At the DFT (PBE) level, cubic perovskite ZrBaO3 shows a density of 6.042 g/cm³, a mean distance to the nearest neighbour of 2.293 Å, a lattice constant a of 4.236 Å and a mean distance from the Ba site to its 12 nearest neighbours of 2.995 Å. When it is measured, the density is 6.26 g/cm³ (pycnometry) and a = 4.192 Å (cubic perovskite, powder, 300 K, X-ray diffraction).

According to DFT (PBEsol), monoclinic NiCoSiS4 (No. 8) has a density of 4.202 g/cm³, a mean distance to the nearest neighbour of 2.196 Å, a lattice constant a of 11.60 Å, a lattice constant b of 3.313 Å, a lattice constant c of 5.769 Å and a β of the conventional cell of 102.4 °.

At the DFT (PBE) level, Hf3ZrO8 (Amm2) shows a density of 9.238 g/cm³ and a mean distance to the nearest neighbour of 2.066 Å.

According to DFT (PBEsol), tetragonal InSc2N3 (No. 123) has a density of 5.861 g/cm³, a mean distance to the nearest neighbour of 2.234 Å, a lattice constant a of 3.197 Å, a lattice constant c of 13.69 Å and a mean distance from the In site to its 6 nearest neighbours of 2.283 Å.

At the DFT (PBE) level, orthorhombic Co2Ge (No. 62) shows a density of 9.079 g/cm³, a mean distance to the nearest neighbour of 2.374 Å, a lattice constant a of 5.038 Å, a lattice constant b of 3.835 Å, a lattice constant c of 7.214 Å and a mean distance from the Co site to its 13 nearest neighbours of 2.593 Å. In the lab, it shows a = 5.02, b = 3.82, c = 7.26 Å (orthorhombic Co2Si-type, XRD, on the paper's own axes). In the lab, Co2Ge (hexagonal, P63/mmc) shows a density of 8.91 g/cm³.

At the DFT (PBE) level, SnS2 (Fd-3m) (+1% biaxial strain in the (001) plane) shows a density of 4.091 g/cm³, a mean distance to the nearest neighbour of 2.595 Å, a shortest distance from S to its first shell of neighbours of 2.595 Å, a longest distance from S to its first shell of neighbours of 2.614 Å and a strain normal to the (001) plane of -0.898 %. Measurements on unstrained SnS2 (α) find a density of 4.5 g/cm³.

At the DFT (PBE) level, cubic ordered Mg0.75Zn0.25O (No. 221) (biaxially strained by +0.8% in the (001) plane) shows a density of 4.265 g/cm³, a mean distance to the nearest neighbour of 2.123 Å, a shortest distance from O to its first shell of neighbours of 2.123 Å, a longest distance from O to its first shell of neighbours of 2.153 Å and a strain normal to the (001) plane of -0.627 %.

At the DFT (PBEsol) level, CuAl2-type CrSb2 ((100)-layered antiferromagnetic order) shows a density of 8.589 g/cm³ and a mean distance to the nearest neighbour of 2.777 Å. In experiments on CrSb2 (loellingite, Pnnm), the density is 7.24 g/cm³.

According to DFT (PBEsol), tetragonal Ta3GeO8 (No. 121) has a density of 9.380 g/cm³, a mean distance to the nearest neighbour of 1.970 Å, a lattice constant a of 5.002 Å, a lattice constant c of 10.52 Å and a mean distance from the Ta site to its first shell of neighbours of 2.108 Å.

According to DFT (PBE), cubic Zr2NdNaO6 (No. 225) has a density of 5.223 g/cm³, a mean distance to the nearest neighbour of 2.240 Å, a lattice constant a of 8.275 Å and a mean distance from the Nd site to its 12 nearest neighbours of 2.926 Å.

At the DFT (PBEsol) level, FeNi3S8 (R-3) shows a density of 4.947 g/cm³, a mean distance to the nearest neighbour of 2.177 Å, a lattice constant a of 7.738 Å, a lattice constant c of 9.484 Å and a mean distance from the Ni site to its 6 nearest neighbours of 2.313 Å.

At the DFT (PBE) level, face-centered cubic Pt shows a density of 20.73 g/cm³, a mean distance to the nearest neighbour of 2.806 Å, a lattice constant a of 3.968 Å and a mean distance from the Pt site to its 12 nearest neighbours of 2.806 Å. When it is measured, the density is 21.4 g/cm³ (cubic) and a = 3.9 Å (fcc, 298 K).

According to DFT (PBE), SnHfGe2 (R3m) has a density of 6.226 g/cm³, a mean distance to the nearest neighbour of 2.670 Å, a lattice constant a of 4.346 Å, a lattice constant c of 21.64 Å and a mean distance from the Hf site to its 4 nearest neighbours of 2.661 Å.

At the PBE+D3(BJ) level, hexagonal NbPF (No. 187) shows a density of 5.138 g/cm³, a mean distance to the nearest neighbour of 2.411 Å, a lattice constant a of 2.889 Å, a lattice constant c of 12.78 Å and a mean distance from the F site to its 3 nearest neighbours of 2.230 Å.

According to DFT (r2SCAN), orthorhombic Al8CuAg3 (No. 21) has a density of 5.016 g/cm³, a mean distance to the nearest neighbour of 2.609 Å, a lattice constant a of 5.169 Å, a lattice constant b of 8.789 Å, a lattice constant c of 8.788 Å and a mean distance from the Al site to its first shell of neighbours of 2.964 Å.

At the DFT (PBE) level, monoclinic ordered Ta0.5Nb0.5W (No. 15) shows a density of 15.71 g/cm³, a mean distance to the nearest neighbour of 2.791 Å, a lattice constant a of 6.477 Å, a lattice constant b of 9.148 Å, a lattice constant c of 5.581 Å and a β of the conventional cell of 124.9 °.

According to DFT (PBEsol), cubic Laves phase Co2Lu has a density of 11.60 g/cm³, a mean distance to the nearest neighbour of 2.598 Å, a lattice constant a of 6.949 Å and a mean distance from the Lu site to its 16 nearest neighbours of 2.913 Å. Experiment gives it a = 7.123 Å (C15 Cu2Mg type).

According to DFT (PBE), tetragonal ordered HgSe0.8Te0.2 (No. 119) has a density of 7.508 g/cm³, a mean distance to the nearest neighbour of 2.737 Å, a lattice constant a of 4.502 Å, a lattice constant c of 31.57 Å and a mean distance from the Hg site to its 4 nearest neighbours of 2.750 Å.

According to DFT (PBEsol), D022 TaNi3 has a density of 12.45 g/cm³, a mean distance to the nearest neighbour of 2.537 Å, a lattice constant a of 3.588 Å, a lattice constant c of 7.399 Å and a mean distance from the Ta site to its 12 nearest neighbours of 2.563 Å. Measurements on it find a = 3.627, c = 7.455 Å (diffraction).

According to DFT (LDA), cubic perovskite PbCsBr3 has a density of 4.969 g/cm³, a mean distance to the nearest neighbour of 3.133 Å, a lattice constant a of 5.786 Å and a shortest distance from Pb to another atom of 2.893 Å. Measurements on it find a = 5.874 Å (cubic perovskite). Measurements on PbCsBr3 (orthorhombic, Pnma) find a density of 4.87 g/cm³ (300 K).

According to DFT (PBE), monoclinic Mn3FeTe4 (No. 12) has a density of 6.760 g/cm³, a mean distance to the nearest neighbour of 2.805 Å, a lattice constant a of 14.26 Å, a lattice constant b of 4.100 Å, a lattice constant c of 7.029 Å and a β of the conventional cell of 119.1 °.

At the DFT (PBEsol) level, ZrPd2NiGe4 (Pm) shows a density of 8.383 g/cm³, a mean distance to the nearest neighbour of 2.456 Å, a lattice constant b of 3.750 Å, a lattice constant c of 6.298 Å, a β of the conventional cell of 90.38 ° and a mean distance from the Pd site to its 10 nearest neighbours of 2.784 Å.

At the DFT (PBE) level, orthorhombic Cu3Pt3Si2 (No. 47) shows a density of 12.74 g/cm³, a mean distance to the nearest neighbour of 2.598 Å, a lattice constant a of 3.801 Å, a lattice constant b of 3.981 Å, a lattice constant c of 7.167 Å and a mean distance from the Cu site to its 12 nearest neighbours of 2.677 Å.

At the DFT (r2SCAN) level, cubic Cs2SBrF6 (No. 225) shows a density of 3.804 g/cm³, a mean distance to the nearest neighbour of 2.219 Å, a lattice constant a of 9.505 Å and a mean distance from the S site to its 6 nearest neighbours of 1.768 Å.

At the DFT (PBEsol) level, tetragonal Cu2Mn2AsPb (No. 99) shows a density of 9.011 g/cm³, a mean distance to the nearest neighbour of 2.594 Å, a lattice constant a of 3.904 Å, a lattice constant c of 6.277 Å and a mean distance from the Pb site to its 9 nearest neighbours of 2.743 Å.

According to DFT (PBE), orthorhombic NbLaO4 (No. 65) has a density of 5.469 g/cm³, a mean distance to the nearest neighbour of 2.062 Å, a lattice constant a of 7.261 Å, a lattice constant b of 7.472 Å, a lattice constant c of 3.311 Å and a mean distance from the La site to its 6 nearest neighbours of 2.397 Å. Experiment gives NbLaO4 (monoclinic, C2/c) a density of 5.906 g/cm³ (powder, X-ray density, XRD unit cell).

According to DFT (PBEsol), cubic Sr2NaO6Cl (No. 225) has a density of 4.744 g/cm³, a mean distance to the nearest neighbour of 1.941 Å, a lattice constant a of 7.728 Å and a mean distance from the Cl site to its 6 nearest neighbours of 1.677 Å.

According to DFT (PBEsol), NaAg3I4 (P-43m) (-1.5% biaxial strain in the (001) plane) has a density of 4.963 g/cm³, a mean distance to the nearest neighbour of 2.830 Å, a shortest distance from Na to its first shell of neighbours of 3.003 Å, a longest distance from Na to its first shell of neighbours of 3.003 Å and a strain normal to the (001) plane of 2.443 %.

According to DFT (PBEsol), trigonal NbTiBa2Se6 (No. 164) has a density of 5.851 g/cm³, a mean distance to the nearest neighbour of 2.755 Å, a lattice constant a of 7.039 Å, a lattice constant c of 5.883 Å and a mean distance from the Se site to its 2 nearest neighbours of 2.573 Å.

At the r2SCAN+D3(BJ) level, CdI2-type ZrSe2 shows a density of 5.403 g/cm³, a mean distance to the nearest neighbour of 2.689 Å, a lattice constant a of 3.786 Å, a lattice constant c of 6.170 Å and a shortest distance from Zr to another atom of 2.689 Å. As measured, it has a density of 5.48 g/cm³ (hexagonal) and a = 3.76, c = 6.15 Å (C6, 298 K, Zr-rich Zr1+xSe2).

According to DFT (PBEsol), cubic MnS2 (No. 205) has a density of 4.897 g/cm³, a mean distance to the nearest neighbour of 2.261 Å, a lattice constant a of 5.446 Å and a mean distance from the S site to its 4 nearest neighbours of 2.265 Å. Experiment gives MnS2 (hauerite, Pa-3) a density of 3.46 g/cm³ (specific gravity).

At the rVV10 level, HgPbSe2 (P4mm) (at 2 GPa) shows a density of 8.608 g/cm³ and a mean distance to the nearest neighbour of 2.844 Å.